When parascandolaite (KMgF₃) (biaxial ε_∥ = +1%, (001) plane) is calculated with PBE, the mean electronic relative permittivity is 2.064, the long-wavelength refractive index (mean over directions) is 1.437 and the birefringence (extraordinary less ordinary index) is -0.002. In experiments on unstrained KMgF3 (Pm-3m), the electronic permittivity is 1.85 (single crystal, infrared reflectivity at room temperature) and the refractive index is 1.404 (at 632.8 nm).
We ran LDA on MgZnO2 in R3m and found that its mean electronic relative permittivity is 3.857.
We ran PBE on cubic K₂SiF₆ (+1.6% strain applied along the [001] axis) and found that its mean electronic relative permittivity is 1.851, its long-wavelength refractive index (mean over directions) is 1.360 and its birefringence (extraordinary less ordinary index) is 0.001. When unstrained K2SiF6 (Fm-3m) is measured, the refractive index is 1.339 (single crystal, at 589 nm, 298 K).
When rutile (TiO₂) (biaxial ε_∥ = +1.2%, (001) plane) is calculated with PBEsol, the mean electronic relative permittivity is 7.891 and the long-wavelength refractive index (mean over directions) is 2.809. In the lab, unstrained TiO2 (P42/mnm) shows an electronic permittivity of 6.34 (average over crystal directions). In the lab, unstrained TiO2 (rutile, P42/mnm) shows a refractive index of 2.7 (pigment).
When HTaO₃ in R3̄c is calculated with PBEsol, the mean electronic relative permittivity is 6.645, the long-wavelength refractive index (mean over directions) is 2.578 and the birefringence (extraordinary less ordinary index) is -0.033.
We ran PBE on ZnSiN2 in P3m1 (remark: doubtful) and found that its mean electronic relative permittivity is 6.132 and its long-wavelength refractive index (mean over directions) is 2.476. When ZnSiN2 (Pna21) is measured, the refractive index is 2.18 (film, at 676.4 nm, in the basal plane, TM guided mode, assumed to be n_y).
When YInN2 in P4/nmm (+0.75% biaxial strain in the (001) plane) is calculated with PBE (remark: doubtful), the mean electronic relative permittivity is 9.981.
When TiSiO₄ in Cmmm is calculated with PBEsol (remark: doubtful), the mean electronic relative permittivity is 5.739 and the long-wavelength refractive index (mean over directions) is 2.396.
When NaLiS in P6₃/mmc is calculated with PBEsol, the mean electronic relative permittivity is 4.091, the long-wavelength refractive index (mean over directions) is 2.023 and the birefringence (extraordinary less ordinary index) is 0.114.
When CdF₂ in P4₂/mnm is calculated with PBEsol, the mean electronic relative permittivity is 2.601, the long-wavelength refractive index (mean over directions) is 1.613 and the birefringence (extraordinary less ordinary index) is 0.043. As measured, CdF2 (C1 (fluorite), Fm-3m) has a refractive index of 1.56 (at 589 nm). As measured, CdF2 (fluorite, Fm-3m) has an electronic permittivity of 2.4.
We ran PBEsol on YAgTe2 in P-421m (remark: doubtful) and found that its mean electronic relative permittivity is 12.14 and its long-wavelength refractive index (mean over directions) is 3.485.
We ran PBEsol on ScIn₂YN₄ in P3m1 (remark: doubtful) and found that its mean electronic relative permittivity is 7.873 and its long-wavelength refractive index (mean over directions) is 2.806.
When K₄CdP₂ in R3̄m (+1.6% strain along [112̄0], no Poisson relaxation) is calculated with r²SCAN (remark: doubtful), the mean electronic relative permittivity is 4.460 and the long-wavelength refractive index (mean over directions) is 2.112.
When MgSnP2 in I-42d is calculated with PBE (remark: doubtful), the mean electronic relative permittivity is 9.313 and the long-wavelength refractive index (mean over directions) is 3.052.
We ran PBEsol on Cd2ZnS2Se in Imm2 (-2.4% uniaxial strain along [010]) (remark: doubtful) and found that its mean electronic relative permittivity is 6.797 and its long-wavelength refractive index (mean over directions) is 2.607.
We ran PBE on Na₄MgTe₂Cl₂ in I4/mmm and found that its mean electronic relative permittivity is 4.578.